Be<sub>4</sub>B<sub>6</sub>O<sub>12</sub>S (R3c)
functional: r2SCAN
lattice thermal conductivity along a at 300 K by the Boltzmann equation in r2SCAN: 4.59 W/(m K)
lattice thermal conductivity along b at 300 K by the Boltzmann equation in r2SCAN: 4.59 W/(m K)
lattice thermal conductivity along c at 300 K by the Boltzmann equation in r2SCAN: 5.22 W/(m K)
free path beyond which half of the heat is carried at 300 K by the Boltzmann equation in r2SCAN: 15.8 nm
mean lattice thermal conductivity with one isotope of each element at 300 K by the Boltzmann equation in r2SCAN: 4.83 W/(m K)
share of the heat-carrying phonons' scattering that is by four-phonon collisions at 300 K by the Boltzmann equation in r2SCAN: 14.2 %

Sr<sub>5</sub>Bi<sub>2</sub>O<sub>2</sub> (P4/mmm)
functional: r2SCAN+rVV10
lattice thermal conductivity along a at 300 K by the Boltzmann equation in r2SCAN: 2.61 W/(m K)
lattice thermal conductivity along b at 300 K by the Boltzmann equation in r2SCAN: 2.61 W/(m K)
lattice thermal conductivity along c at 300 K by the Boltzmann equation in r2SCAN: 2.18 W/(m K)
free path beyond which half of the heat is carried at 300 K by the Boltzmann equation in r2SCAN: 10.8 nm
mean lattice thermal conductivity with one isotope of each element at 300 K by the Boltzmann equation in r2SCAN: 2.47 W/(m K)
share of the heat-carrying phonons' scattering that is by four-phonon collisions at 300 K by the Boltzmann equation in r2SCAN: 8.5 %

Li<sub>3</sub>Be<sub>3</sub>As<sub>2</sub>P (Cmcm)
functional: r2SCAN
lattice thermal conductivity along a at 300 K by the Boltzmann equation in r2SCAN: 3.65 W/(m K)
lattice thermal conductivity along b at 300 K by the Boltzmann equation in r2SCAN: 3.79 W/(m K)
lattice thermal conductivity along c at 300 K by the Boltzmann equation in r2SCAN: 1.19 W/(m K)
free path beyond which half of the heat is carried at 300 K by the Boltzmann equation in r2SCAN: 10.5 nm
mean lattice thermal conductivity with one isotope of each element at 300 K by the Boltzmann equation in r2SCAN: 2.89 W/(m K)
share of the heat-carrying phonons' scattering that is by four-phonon collisions at 300 K by the Boltzmann equation in r2SCAN: 20.5 %

Cs<sub>5</sub>RbIn<sub>2</sub>Bi<sub>2</sub>As<sub>2</sub> (Cm)
functional: r2SCAN+rVV10
lattice thermal conductivity along a at 300 K by the Boltzmann equation in r2SCAN: 0.20 W/(m K)
lattice thermal conductivity along b at 300 K by the Boltzmann equation in r2SCAN: 0.40 W/(m K)
lattice thermal conductivity along c at 300 K by the Boltzmann equation in r2SCAN: 0.25 W/(m K)
free path beyond which half of the heat is carried at 300 K by the Boltzmann equation in r2SCAN: 7.8 nm
mean lattice thermal conductivity with one isotope of each element at 300 K by the Boltzmann equation in r2SCAN: 0.28 W/(m K)
share of the heat-carrying phonons' scattering that is by four-phonon collisions at 300 K by the Boltzmann equation in r2SCAN: 21.7 %

Mg4ZrN4 (P-1)
functional: r2SCAN
lattice thermal conductivity along a at 300 K by the Boltzmann equation in r2SCAN: 6.65 W/(m K)
lattice thermal conductivity along b at 300 K by the Boltzmann equation in r2SCAN: 6.80 W/(m K)
lattice thermal conductivity along c at 300 K by the Boltzmann equation in r2SCAN: 6.25 W/(m K)
free path beyond which half of the heat is carried at 300 K by the Boltzmann equation in r2SCAN: 50.0 nm
mean lattice thermal conductivity with one isotope of each element at 300 K by the Boltzmann equation in r2SCAN: 6.85 W/(m K)
share of the heat-carrying phonons' scattering that is by four-phonon collisions at 300 K by the Boltzmann equation in r2SCAN: 12.7 %

TlCuHfTe<sub>3</sub> (Pnma)
functional: r2SCAN+rVV10
lattice thermal conductivity along a at 300 K by the Boltzmann equation in r2SCAN: 0.64 W/(m K)
lattice thermal conductivity along b at 300 K by the Boltzmann equation in r2SCAN: 1.22 W/(m K)
lattice thermal conductivity along c at 300 K by the Boltzmann equation in r2SCAN: 0.35 W/(m K)
free path beyond which half of the heat is carried at 300 K by the Boltzmann equation in r2SCAN: 7.3 nm
mean lattice thermal conductivity with one isotope of each element at 300 K by the Boltzmann equation in r2SCAN: 0.74 W/(m K)
share of the heat-carrying phonons' scattering that is by four-phonon collisions at 300 K by the Boltzmann equation in r2SCAN: 16.3 %

Al<sub>2</sub>SnTe (I-42d)
functional: r2SCAN+rVV10
lattice thermal conductivity along a at 300 K by the Boltzmann equation in r2SCAN: 19.28 W/(m K)
lattice thermal conductivity along b at 300 K by the Boltzmann equation in r2SCAN: 19.28 W/(m K)
lattice thermal conductivity along c at 300 K by the Boltzmann equation in r2SCAN: 16.67 W/(m K)
free path beyond which half of the heat is carried at 300 K by the Boltzmann equation in r2SCAN: 251.5 nm
mean lattice thermal conductivity with one isotope of each element at 300 K by the Boltzmann equation in r2SCAN: 19.54 W/(m K)
share of the heat-carrying phonons' scattering that is by four-phonon collisions at 300 K by the Boltzmann equation in r2SCAN: 14.4 %

Zr<sub>3</sub>WN<sub>6</sub> (Cmc2<sub>1</sub>)
functional: r2SCAN
lattice thermal conductivity along a at 300 K by the Boltzmann equation in r2SCAN: 7.06 W/(m K)
lattice thermal conductivity along b at 300 K by the Boltzmann equation in r2SCAN: 4.63 W/(m K)
lattice thermal conductivity along c at 300 K by the Boltzmann equation in r2SCAN: 7.74 W/(m K)
free path beyond which half of the heat is carried at 300 K by the Boltzmann equation in r2SCAN: 45.2 nm
mean lattice thermal conductivity with one isotope of each element at 300 K by the Boltzmann equation in r2SCAN: 6.52 W/(m K)
share of the heat-carrying phonons' scattering that is by four-phonon collisions at 300 K by the Boltzmann equation in r2SCAN: 2.9 %

InAlO<sub>3</sub> (C2/m)
functional: r2SCAN
lattice thermal conductivity along a at 300 K by the Boltzmann equation in r2SCAN: 13.91 W/(m K)
lattice thermal conductivity along b at 300 K by the Boltzmann equation in r2SCAN: 33.30 W/(m K)
lattice thermal conductivity along c at 300 K by the Boltzmann equation in r2SCAN: 21.90 W/(m K)
free path beyond which half of the heat is carried at 300 K by the Boltzmann equation in r2SCAN: 102.7 nm
mean lattice thermal conductivity with one isotope of each element at 300 K by the Boltzmann equation in r2SCAN: 23.14 W/(m K)
share of the heat-carrying phonons' scattering that is by four-phonon collisions at 300 K by the Boltzmann equation in r2SCAN: 4.3 %

Ge<sub>9</sub>O<sub>3</sub>N<sub>10</sub> (P6<sub>3</sub>)
functional: r2SCAN
lattice thermal conductivity along a at 300 K by the Boltzmann equation in r2SCAN: 15.76 W/(m K)
lattice thermal conductivity along b at 300 K by the Boltzmann equation in r2SCAN: 15.76 W/(m K)
lattice thermal conductivity along c at 300 K by the Boltzmann equation in r2SCAN: 42.93 W/(m K)
free path beyond which half of the heat is carried at 300 K by the Boltzmann equation in r2SCAN: 221.4 nm
mean lattice thermal conductivity with one isotope of each element at 300 K by the Boltzmann equation in r2SCAN: 26.29 W/(m K)
share of the heat-carrying phonons' scattering that is by four-phonon collisions at 300 K by the Boltzmann equation in r2SCAN: 5.0 %

NaBiTeSe (R-3m)
functional: r2SCAN+rVV10
lattice thermal conductivity along a at 300 K by the Boltzmann equation in r2SCAN: 1.38 W/(m K)
lattice thermal conductivity along b at 300 K by the Boltzmann equation in r2SCAN: 1.38 W/(m K)
lattice thermal conductivity along c at 300 K by the Boltzmann equation in r2SCAN: 0.74 W/(m K)
free path beyond which half of the heat is carried at 300 K by the Boltzmann equation in r2SCAN: 8.5 nm
mean lattice thermal conductivity with one isotope of each element at 300 K by the Boltzmann equation in r2SCAN: 1.17 W/(m K)
share of the heat-carrying phonons' scattering that is by four-phonon collisions at 300 K by the Boltzmann equation in r2SCAN: 10.4 %

BiS2 (C2/m)
functional: r2SCAN+rVV10
lattice thermal conductivity along a at 300 K by the Boltzmann equation in r2SCAN: 1.60 W/(m K)
lattice thermal conductivity along b at 300 K by the Boltzmann equation in r2SCAN: 2.47 W/(m K)
lattice thermal conductivity along c at 300 K by the Boltzmann equation in r2SCAN: 1.11 W/(m K)
free path beyond which half of the heat is carried at 300 K by the Boltzmann equation in r2SCAN: 18.8 nm
mean lattice thermal conductivity with one isotope of each element at 300 K by the Boltzmann equation in r2SCAN: 1.60 W/(m K)
share of the heat-carrying phonons' scattering that is by four-phonon collisions at 300 K by the Boltzmann equation in r2SCAN: 14.0 %

wurtzstannite Cu2ZnGeS4
functional: r2SCAN
lattice thermal conductivity along a at 300 K by the Boltzmann equation in r2SCAN: 8.99 W/(m K)
lattice thermal conductivity along b at 300 K by the Boltzmann equation in r2SCAN: 7.64 W/(m K)
lattice thermal conductivity along c at 300 K by the Boltzmann equation in r2SCAN: 9.33 W/(m K)
free path beyond which half of the heat is carried at 300 K by the Boltzmann equation in r2SCAN: 179.5 nm
mean lattice thermal conductivity with one isotope of each element at 300 K by the Boltzmann equation in r2SCAN: 8.74 W/(m K)
share of the heat-carrying phonons' scattering that is by four-phonon collisions at 300 K by the Boltzmann equation in r2SCAN: 13.1 %

AgZn<sub>2</sub>GaO<sub>4</sub> (I-42m)
functional: r2SCAN
lattice thermal conductivity along a at 300 K by the Boltzmann equation in r2SCAN: 3.85 W/(m K)
lattice thermal conductivity along b at 300 K by the Boltzmann equation in r2SCAN: 3.85 W/(m K)
lattice thermal conductivity along c at 300 K by the Boltzmann equation in r2SCAN: 3.78 W/(m K)
free path beyond which half of the heat is carried at 300 K by the Boltzmann equation in r2SCAN: 9.2 nm
mean lattice thermal conductivity with one isotope of each element at 300 K by the Boltzmann equation in r2SCAN: 3.90 W/(m K)
share of the heat-carrying phonons' scattering that is by four-phonon collisions at 300 K by the Boltzmann equation in r2SCAN: 22.6 %

PbThMo<sub>10</sub>Re<sub>2</sub>Se<sub>6</sub>S<sub>10</sub> (P-1)
functional: r2SCAN
lattice thermal conductivity along a at 300 K by the Boltzmann equation in r2SCAN: 1.56 W/(m K)
lattice thermal conductivity along b at 300 K by the Boltzmann equation in r2SCAN: 1.41 W/(m K)
lattice thermal conductivity along c at 300 K by the Boltzmann equation in r2SCAN: 1.16 W/(m K)
free path beyond which half of the heat is carried at 300 K by the Boltzmann equation in r2SCAN: 19.1 nm
mean lattice thermal conductivity with one isotope of each element at 300 K by the Boltzmann equation in r2SCAN: 1.40 W/(m K)
share of the heat-carrying phonons' scattering that is by four-phonon collisions at 300 K by the Boltzmann equation in r2SCAN: 12.5 %

Rb<sub>3</sub>Ag<sub>2</sub>GaS<sub>4</sub> (Pna2<sub>1</sub>)
functional: r2SCAN+rVV10
lattice thermal conductivity along a at 300 K by the Boltzmann equation in r2SCAN: 0.50 W/(m K)
lattice thermal conductivity along b at 300 K by the Boltzmann equation in r2SCAN: 0.40 W/(m K)
lattice thermal conductivity along c at 300 K by the Boltzmann equation in r2SCAN: 0.40 W/(m K)
free path beyond which half of the heat is carried at 300 K by the Boltzmann equation in r2SCAN: 14.7 nm
mean lattice thermal conductivity with one isotope of each element at 300 K by the Boltzmann equation in r2SCAN: 0.44 W/(m K)
share of the heat-carrying phonons' scattering that is by four-phonon collisions at 300 K by the Boltzmann equation in r2SCAN: 13.3 %

α-MoO<sub>3</sub>
functional: r2SCAN+rVV10
lattice thermal conductivity along a at 300 K by the Boltzmann equation in r2SCAN: 2.29 W/(m K)
lattice thermal conductivity along b at 300 K by the Boltzmann equation in r2SCAN: 12.27 W/(m K)
lattice thermal conductivity along c at 300 K by the Boltzmann equation in r2SCAN: 9.84 W/(m K)
free path beyond which half of the heat is carried at 300 K by the Boltzmann equation in r2SCAN: 15.2 nm
mean lattice thermal conductivity with one isotope of each element at 300 K by the Boltzmann equation in r2SCAN: 8.23 W/(m K)
share of the heat-carrying phonons' scattering that is by four-phonon collisions at 300 K by the Boltzmann equation in r2SCAN: 10.7 %

KAl<sub>2</sub>GeAs (Pnma)
functional: r2SCAN+rVV10
lattice thermal conductivity along a at 300 K by the Boltzmann equation in r2SCAN: 5.06 W/(m K)
lattice thermal conductivity along b at 300 K by the Boltzmann equation in r2SCAN: 8.71 W/(m K)
lattice thermal conductivity along c at 300 K by the Boltzmann equation in r2SCAN: 3.64 W/(m K)
free path beyond which half of the heat is carried at 300 K by the Boltzmann equation in r2SCAN: 35.0 nm
mean lattice thermal conductivity with one isotope of each element at 300 K by the Boltzmann equation in r2SCAN: 5.91 W/(m K)
share of the heat-carrying phonons' scattering that is by four-phonon collisions at 300 K by the Boltzmann equation in r2SCAN: 11.7 %

K<sub>2</sub>InGaSn<sub>4</sub> (P2<sub>1</sub>2<sub>1</sub>2<sub>1</sub>)
functional: r2SCAN+rVV10
lattice thermal conductivity along a at 300 K by the Boltzmann equation in r2SCAN: 1.19 W/(m K)
lattice thermal conductivity along b at 300 K by the Boltzmann equation in r2SCAN: 1.06 W/(m K)
lattice thermal conductivity along c at 300 K by the Boltzmann equation in r2SCAN: 1.03 W/(m K)
free path beyond which half of the heat is carried at 300 K by the Boltzmann equation in r2SCAN: 49.4 nm
mean lattice thermal conductivity with one isotope of each element at 300 K by the Boltzmann equation in r2SCAN: 1.10 W/(m K)
share of the heat-carrying phonons' scattering that is by four-phonon collisions at 300 K by the Boltzmann equation in r2SCAN: 7.3 %

Y<sub>2</sub>Si<sub>2</sub>O<sub>7</sub> (P2<sub>1</sub>/m)
functional: r2SCAN
lattice thermal conductivity along a at 300 K by the Boltzmann equation in r2SCAN: 7.11 W/(m K)
lattice thermal conductivity along b at 300 K by the Boltzmann equation in r2SCAN: 8.05 W/(m K)
lattice thermal conductivity along c at 300 K by the Boltzmann equation in r2SCAN: 7.22 W/(m K)
free path beyond which half of the heat is carried at 300 K by the Boltzmann equation in r2SCAN: 53.9 nm
mean lattice thermal conductivity with one isotope of each element at 300 K by the Boltzmann equation in r2SCAN: 7.45 W/(m K)
share of the heat-carrying phonons' scattering that is by four-phonon collisions at 300 K by the Boltzmann equation in r2SCAN: 3.5 %
experiment: Y2Si2O7 (C2/m): thermal conductivity = 6.5 W/(m K) (polycrystal, 295 K, TDTR on single grains), thermal conductivity = 6.3 W/(m K) (polycrystal, 295 K, steady-state thermoreflectance)

WMo3S8 (P63/mmc)
functional: r2SCAN+rVV10
lattice thermal conductivity along a at 300 K by the Boltzmann equation in r2SCAN: 63.59 W/(m K)
lattice thermal conductivity along b at 300 K by the Boltzmann equation in r2SCAN: 63.59 W/(m K)
lattice thermal conductivity along c at 300 K by the Boltzmann equation in r2SCAN: 2.28 W/(m K)
free path beyond which half of the heat is carried at 300 K by the Boltzmann equation in r2SCAN: 202.3 nm
mean lattice thermal conductivity with one isotope of each element at 300 K by the Boltzmann equation in r2SCAN: 46.97 W/(m K)
share of the heat-carrying phonons' scattering that is by four-phonon collisions at 300 K by the Boltzmann equation in r2SCAN: 1.4 %

Mg4Se3S (R3m)
functional: r2SCAN+rVV10
lattice thermal conductivity along a at 300 K by the Boltzmann equation in r2SCAN: 18.15 W/(m K)
lattice thermal conductivity along b at 300 K by the Boltzmann equation in r2SCAN: 18.15 W/(m K)
lattice thermal conductivity along c at 300 K by the Boltzmann equation in r2SCAN: 12.17 W/(m K)
free path beyond which half of the heat is carried at 300 K by the Boltzmann equation in r2SCAN: 72.2 nm
mean lattice thermal conductivity with one isotope of each element at 300 K by the Boltzmann equation in r2SCAN: 17.27 W/(m K)
share of the heat-carrying phonons' scattering that is by four-phonon collisions at 300 K by the Boltzmann equation in r2SCAN: 14.3 %

NiGa<sub>2</sub>S<sub>4</sub> (P-3m1)
functional: r2SCAN+rVV10
remark: without scattering by spins
lattice thermal conductivity along a at 300 K by the Boltzmann equation in r2SCAN: 25.90 W/(m K)
lattice thermal conductivity along b at 300 K by the Boltzmann equation in r2SCAN: 25.90 W/(m K)
lattice thermal conductivity along c at 300 K by the Boltzmann equation in r2SCAN: 2.83 W/(m K)
mean lattice thermal conductivity with one isotope of each element at 300 K by the Boltzmann equation in r2SCAN: 18.64 W/(m K)
lattice thermal conductivity in r2SCAN with dispersion forces at 300 K in the best direction: 25.9 W/(m K)

Ag2MgSiTe4 (Pmn2_1)
functional: r2SCAN
lattice thermal conductivity along a at 300 K by the Boltzmann equation in r2SCAN: 0.99 W/(m K)
lattice thermal conductivity along b at 300 K by the Boltzmann equation in r2SCAN: 0.78 W/(m K)
lattice thermal conductivity along c at 300 K by the Boltzmann equation in r2SCAN: 0.88 W/(m K)
free path beyond which half of the heat is carried at 300 K by the Boltzmann equation in r2SCAN: 56.6 nm
mean lattice thermal conductivity with one isotope of each element at 300 K by the Boltzmann equation in r2SCAN: 0.90 W/(m K)
share of the heat-carrying phonons' scattering that is by four-phonon collisions in r2SCAN at 300 K: 25 %

BaCu<sub>2</sub>GeSe<sub>4</sub> (P3<sub>1</sub>21)
functional: r2SCAN+rVV10
lattice thermal conductivity along a at 300 K by the Boltzmann equation in r2SCAN: 1.58 W/(m K)
lattice thermal conductivity along b at 300 K by the Boltzmann equation in r2SCAN: 1.58 W/(m K)
lattice thermal conductivity along c at 300 K by the Boltzmann equation in r2SCAN: 1.69 W/(m K)
free path beyond which half of the heat is carried at 300 K by the Boltzmann equation in r2SCAN: 71.2 nm
mean lattice thermal conductivity with one isotope of each element at 300 K by the Boltzmann equation in r2SCAN: 1.62 W/(m K)
share of the heat-carrying phonons' scattering that is by four-phonon collisions at 300 K by the Boltzmann equation in r2SCAN: 7.3 %

HfZr<sub>7</sub>O<sub>12</sub>S<sub>4</sub> (P2<sub>1</sub>)
functional: r2SCAN
lattice thermal conductivity along a at 300 K by the Boltzmann equation in r2SCAN: 3.51 W/(m K)
lattice thermal conductivity along b at 300 K by the Boltzmann equation in r2SCAN: 7.96 W/(m K)
lattice thermal conductivity along c at 300 K by the Boltzmann equation in r2SCAN: 6.68 W/(m K)
free path beyond which half of the heat is carried at 300 K by the Boltzmann equation in r2SCAN: 24.1 nm
mean lattice thermal conductivity with one isotope of each element at 300 K by the Boltzmann equation in r2SCAN: 6.11 W/(m K)
share of the heat-carrying phonons' scattering that is by four-phonon collisions at 300 K by the Boltzmann equation in r2SCAN: 3.4 %

CeCuS<sub>2</sub> (P2<sub>1</sub>/c)
functional: r2SCAN
remark: without scattering by spins
lattice thermal conductivity along a at 300 K by the Boltzmann equation in r2SCAN: 1.08 W/(m K)
lattice thermal conductivity along b at 300 K by the Boltzmann equation in r2SCAN: 1.12 W/(m K)
lattice thermal conductivity along c at 300 K by the Boltzmann equation in r2SCAN: 1.09 W/(m K)
mean lattice thermal conductivity with one isotope of each element at 300 K by the Boltzmann equation in r2SCAN: 1.10 W/(m K)
lattice thermal conductivity in its best direction at 300 K by the Boltzmann equation in r2SCAN: 1.12 W/(m K)

In<sub>7</sub>As<sub>5</sub>S<sub>3</sub> (Cm)
functional: r2SCAN+rVV10
lattice thermal conductivity along a at 300 K by the Boltzmann equation in r2SCAN: 4.86 W/(m K)
lattice thermal conductivity along b at 300 K by the Boltzmann equation in r2SCAN: 5.47 W/(m K)
lattice thermal conductivity along c at 300 K by the Boltzmann equation in r2SCAN: 2.25 W/(m K)
free path beyond which half of the heat is carried at 300 K by the Boltzmann equation in r2SCAN: 115.6 nm
mean lattice thermal conductivity with one isotope of each element at 300 K by the Boltzmann equation in r2SCAN: 4.10 W/(m K)
share of the heat-carrying phonons' scattering that is by four-phonon collisions at 300 K by the Boltzmann equation in r2SCAN: 25.0 %

ZnGa<sub>2</sub>SnN<sub>4</sub> (Pc)
functional: r2SCAN
lattice thermal conductivity along a at 300 K by the Boltzmann equation in r2SCAN: 60.64 W/(m K)
lattice thermal conductivity along b at 300 K by the Boltzmann equation in r2SCAN: 59.75 W/(m K)
lattice thermal conductivity along c at 300 K by the Boltzmann equation in r2SCAN: 66.58 W/(m K)
free path beyond which half of the heat is carried at 300 K by the Boltzmann equation in r2SCAN: 496.6 nm
mean lattice thermal conductivity with one isotope of each element at 300 K by the Boltzmann equation in r2SCAN: 68.11 W/(m K)
share of the heat-carrying phonons' scattering that is by four-phonon collisions at 300 K by the Boltzmann equation in r2SCAN: 3.8 %

Li2ScMgSnSb (R3m)
functional: r2SCAN
remark: without scattering by electrons
lattice thermal conductivity along a at 300 K by the Boltzmann equation in r2SCAN: 1.72 W/(m K)
lattice thermal conductivity along b at 300 K by the Boltzmann equation in r2SCAN: 1.72 W/(m K)
lattice thermal conductivity along c at 300 K by the Boltzmann equation in r2SCAN: 1.84 W/(m K)
mean lattice thermal conductivity with one isotope of each element at 300 K by the Boltzmann equation in r2SCAN: 1.77 W/(m K)
lattice thermal conductivity in its best direction at 300 K by the Boltzmann equation in r2SCAN: 1.84 W/(m K)

BeGeP<sub>2</sub> (P-4m2)
functional: r2SCAN
lattice thermal conductivity along a at 300 K by the Boltzmann equation in r2SCAN: 96.76 W/(m K)
lattice thermal conductivity along b at 300 K by the Boltzmann equation in r2SCAN: 96.76 W/(m K)
lattice thermal conductivity along c at 300 K by the Boltzmann equation in r2SCAN: 59.07 W/(m K)
free path beyond which half of the heat is carried at 300 K by the Boltzmann equation in r2SCAN: 250.9 nm
mean lattice thermal conductivity with one isotope of each element at 300 K by the Boltzmann equation in r2SCAN: 112.92 W/(m K)
share of the heat-carrying phonons' scattering that is by four-phonon collisions at 300 K by the Boltzmann equation in r2SCAN: 5.7 %

Rb3Ba4AgHf2Zr2Nb4O24 (Cmm2)
functional: r2SCAN
lattice thermal conductivity along a at 300 K by the Boltzmann equation in r2SCAN: 2.93 W/(m K)
lattice thermal conductivity along b at 300 K by the Boltzmann equation in r2SCAN: 3.00 W/(m K)
lattice thermal conductivity along c at 300 K by the Boltzmann equation in r2SCAN: 2.70 W/(m K)
free path beyond which half of the heat is carried at 300 K by the Boltzmann equation in r2SCAN: 5.3 nm
mean lattice thermal conductivity with one isotope of each element at 300 K by the Boltzmann equation in r2SCAN: 2.89 W/(m K)
share of the heat-carrying phonons' scattering that is by four-phonon collisions at 300 K by the Boltzmann equation in r2SCAN: 14.5 %